First-principles data

## Mg1 N2 Si1 [#156], (11-20) surface, 9.3 Å thick film
GGA-PBEsol results
ionization energy: 4.7 eV

## Te2Se [C2], (100) surface, 10.8 Å film
GGA-PBEsol results
ionization energy: 4.8 eV

## Sb2 Se3 [#62], nanosheet, thickness of 3 layers
PBE+D3(BJ) results
ionization energy: 5.0 eV
experiment: Sb2 Se3 (orthorhombic, Pbnm setting, Pnma): ionisation energy = 5.13 eV ((100) face, XPS valence band edge and secondary electron cut-off)

## Cd1 Mg1 Te2 [#156], (11-20) surface, 7.0 Å thick film
GGA-PBE results
ionization energy: 5.6 eV

## Al1 Ga1 N1 P1 [#156], (11-20) surface, 3.5 Å thick film
WC results
ionization energy: 5.5 eV

## BeSnP2 [I-42d], (110) surface, 9.5 Å film
HSE06@PBE results
ionization energy: 5.6 eV

## HfPtS4 [P2/m], sheet, 2 layers
rev-vdW-DF2 results
ionization energy: 6.2 eV

## As1 Cl3 I3 Sb1 [#143], nanosheet, thickness of 2 layers
r2SCAN+rVV10 results
remark: doubtful
ionization energy: 7.0 eV

## ilmenite CdTiO3, (10-11) surface, 4.3 Å thick film
GGA-PBEsol results
ionization energy: 5.9 eV

## Al2 Ga1 P3 [#119], (100) surface, 3.9 Å thick film
PBE+D3 results
ionization energy: 5.7 eV

## Ge3SSeTe [P3m1], (11-20) surface, 5.9 Å film
AM05 results
ionization energy: 4.7 eV

## C1 Na1 [#142], (110) surface, 4.8 Å thick film
LAK results
ionization energy: 4.9 eV

## NaLiH4N2 [Fdd2], (010) surface, 10.5 Å film
GGA-PBE results
ionization energy: 3.9 eV

## Al2 B1 In2 P5 [#8], (010) surface, 7.7 Å thick film
GGA-PBE results
ionization energy: 5.4 eV

## Si2N2O [Cmc21], (010) surface, 11.1 Å film
HSE06@PBE results
ionization energy: 7.5 eV

## ScTlS2 [P63/mmc], (11-20) surface, 3.8 Å film
GGA-PBE results
ionization energy: 5.8 eV